Simulation summary

formula  space group  system  theory  remark  calculated lowest direct band-gap energy E_dir [eV]  measured
Hf3S5Te  -  sheet  r²SCAN  -  1.752  -
hexagonal Na3Sb  P63/mmc  at 0.5 GPa  HSE06@PBE  -  1.090  Na3Sb (hexagonal, P63/mmc): band gap 1.1 eV (n-type photocathode)
LiF2H  R-3m  -1% (0001) biaxial strain  PBE+D3(BJ)  -  8.463  -
SnMg4SiO8  P2/m  12 GPa  mBJ+SOC  -  5.743  -
KCsO  F-43m  +0.8% (111) biaxial strain  PBE+D3(BJ)  -  2.679  -
ordered Ga0.75Al0.25N  P3m1  under uniaxial strain of +2% in the [0001] direction  HSE06@PBE  -  3.181  Ga0.75Al0.25N (alloy, P63mc): band gap 3.95 eV (film, 106 nm, 300 K, spectroscopic ellipsometry)
matlockite-type BiOBr  -  -  HSE06@PBE  -  3.268  smallest direct gap 3.0 eV (293 K, optical absorption)
bridgmanite (MgSiO3)  Pnma  -  PBE  -  5.945  MgSiO3 (enstatite, Pbca): band gap 8.8 eV (300 K, normal-incidence specular reflectance)
MoSeS  P-6m2  +1.5% (0001) biaxial strain  PBE  -  1.269  -
CdZnSSe  P3m1  +2.4% biaxial strain in the (0001) plane  GW (G₀W₀@PBEsol)  -  1.836  Cd0.5Zn0.5S0.5Se0.5 (wurtzite, P63mc): band gap 2.43 eV (film, 300 K, optical transmission)
ordered AlP0.25As0.75  Pmm2  -  PBEsol  -  1.294  -
Zn3Pb5O8  P4mm  on the lattice of Zn3Sn5O8  HSE06  -  1.814  -
GeSi2  P-3m1  -  PBE0  -  2.642  -
SnGeSeTe  Pm  1.5 GPa  HSE06@PBE  -  0.859  -
AgNa5F6  P2/m  -  PBE0  -  5.316  -
Zr2SrBaO6  Fm-3m  in the BaSrRu2O6 lattice  PBE  -  3.415  -
CdI2  -  sheet  HSE06@PBE  -  3.608  -
TaRb3O8  I-42m  under uniaxial strain of +1.2% in the [100] direction  LDA  -  3.580  -
AlYSe3  P63/mmc  -  HSE06@PBE  -  0.981  -
YAl2InN4  I-4m2  -  LDA  -  1.077  -
ordered Mg0.5Cd0.5Te  P3m1  -  PBE0@PBE  -  2.928  -
InSc3Y2N6  C2/m  -  PBE0  -  3.181  -
GaB5As6  Pmm2  -  r2SCAN+D3(BJ)  -  0.660  -
AlGaAsP  Pmm2  1.5 GPa  PBE  -  1.454  -
GaInSc2O6  P-3m1  -  WC  -  2.166  -
BN  P-6m2  2 GPa  GW (G₀W₀@PBE)  -  6.029  BN (hexagonal (layered), P63/mmc): smallest direct gap 6.42 eV (film, 300 K, photocurrent excitation spectroscopy)
ordered W0.5Mo0.5Te2  P-6m2  4 GPa  HSE06  -  1.296  -
TiSi3O8  C2/m  -  PBE0  -  4.313  -
ordered Ge0.25Si0.75  P-4m2  -  GFN1-xTB (tight binding)  doubtful: the gap is so narrow that the bands may be crossed or inverted  0.386  -
ordered In0.5Al0.5Sb  R3m  under uniaxial strain of -3% in the [0001] direction  HSE06@PBE  -  0.847  -
ScAlO3  P3m1  -  HSE06  -  5.283  -
Cd2Mg2SeTe3  Cm  under uniaxial strain of -0.8% in the [001] direction  HSE06@PBE  -  1.986  -